Crystal & Symmetry & Case & measured & Theory & Remark & Result \\
\hline
CrN & I4/mmm & - & - & r2SCAN & doubtful & density of states within about 0.4 eV of the Fermi level 0.102 states/eV per atom \\
defect chalcopyrite CdGa2Se4 & I-4 & +2% biaxial strain in the (110) plane & unstrained CdGa2Se4 (I-4): smallest direct gap 2.41 eV (optical absorption) & HSE06@PBE & - & computed smallest direct gap 2.097 eV \\
FeLuSi$_2$ & Pnma & - & - & PBE & - & formation energy -0.58 eV/atom \\
C$_4$GeSi$_5$ & Cm & - & - & PET-OMAD-S (machine-learned potential) & - & formation energy -0.02 eV/atom \\
Se$_2$V & - & freestanding sheet & - & PBEsol & doubtful & density of states within about 0.2 eV of the Fermi level 0.731 states/eV per atom; spin polarisation near the Fermi level -11.13 %; largest spin moment on one atom 0.254 μB \\
CdNiO$_4$ & Imma & at 9 GPa & - & PBEsol & - & lattice constant a 5.120 Å; lattice constant b 5.824 Å; lattice constant c 9.625 Å; density 5.442 g/cm³; mean distance to the nearest neighbour 1.733 Å; shortest distance from Ni to its first shell of neighbours 1.827 Å \\
GePt$_4$Si$_3$ & Pm & - & - & PET-OMat-S (machine-learned potential) & without LO-TO splitting & highest zone-center phonon 393 cm-1 \\
Ba$_2$MgTe$_3$ & P$\bar{6}$ & - & - & PBEsol & - & computed band gap 1.21 eV \\
InLiOTe & Pmm2 & -1.5% biaxial strain in the (001) plane & - & r2SCAN & doubtful: it relaxed to a cell whose proportions differ from the given one's by over 8% & volume 21.2 Å³/atom \\
Si$_2$Th$_3$ & P4/mbm & +1% biaxial strain in the (100) plane & unstrained Si2Th3 (P4/mbm): volume 25.50 Å³/atom (diffraction) & SevenNet-l3i5 (machine-learned potential) & - & volume 25.9 Å³/atom \\
Ge$_3$Si & C2/m & - & - & GFN1-xTB (tight binding) & - & volume 23.7 Å³/atom \\
InGaN2 & P3m1 & - & In0.5Ga0.5N (alloy, wurtzite, P63mc): band gap 1.75 eV (film, 295 K, optical absorption) & HSE06 & - & computed band gap 1.44 eV \\
Ge$_2$IrPt & Pmc2$_1$ & +1.6% biaxial strain in the (001) plane & - & PBEsol & - & lattice constant a 3.734 Å; lattice constant b 6.279 Å; lattice constant c 5.479 Å; density 13.77 g/cm³; mean distance to the nearest neighbour 2.476 Å; shortest distance from Ir to its first shell of neighbours 2.472 Å \\
AlBiO$_6$Sc$_2$ & R3 & +1% biaxial strain in the (0001) plane & - & HSEsol & - & computed band gap 3.80 eV \\
Au$_4$In$_7$Sb & Amm2 & - & - & PET-OMAD-S (machine-learned potential) & - & lowest optical phonon at the zone centre (negative if imaginary) 24.82 cm⁻¹ \\
TiMo3Te8 & P-6m2 & - & - & rVV10 & - & lattice constant a 3.642 Å; lattice constant c 28.20 Å; density 6.951 g/cm³; mean distance to the nearest neighbour 2.777 Å \\
CSi & Ama2 & - & CSi (R3m): volume 10.33 Å³/atom (diffraction) & PET-MAD-S 1.6 (machine-learned potential) & - & volume 11.2 Å³/atom \\
C$_2$SiZr & P6$_3$mc & +1.5% biaxial strain in the (0001) plane, other dimensions held & - & PBE & - & hole mass (harmonic mean over directions) 0.842 m_e; energy relative to the unstrained cell 6.386 meV/atom; mean in-plane stress, positive in tension 4.994 GPa \\
Mn$_2$Pt & Immm & - & - & PBE & not the ground state; doubtful & density of states within about 0.2 eV of the Fermi level 0.922 states/eV per atom; spin polarisation near the Fermi level -45.43 % \\
Au$_2$Ca$_2$Pb & P4/mbm & +2% uniaxial strain along [110], other dimensions held & - & PBE & doubtful & energy relative to the unstrained cell 2.950 meV/atom \\
C$_2$GaTa & P6$_3$mc & - & - & PBEsol & - & volume 13.1 Å³/atom \\
As$_2$Pd$_2$Sr & P4/nmm & - & - & PBEsol & - & density of states within about 0.2 eV of the Fermi level 0.523 states/eV per atom \\
AlB$_3$N$_3$P & Pmm2 & - & - & PBE+D3(BJ) & - & lattice constant a 2.793 Å; lattice constant b 6.337 Å; lattice constant c 5.026 Å; density 2.471 g/cm³; mean distance to the nearest neighbour 1.545 Å \\
GeSSnTe & R3m & -1.2% biaxial strain in the (0001) plane & - & rev-vdW-DF2 & without LO-TO splitting & highest zone-center phonon 203 cm-1 \\